Ba3SrSi8O8N8 (P1): theory against experiment

Volume: experiment: 13.40 Å³/atom (300 K, diffraction) | calculated: HSE06 13.59 Å³/atom; r2SCAN 13.52 Å³/atom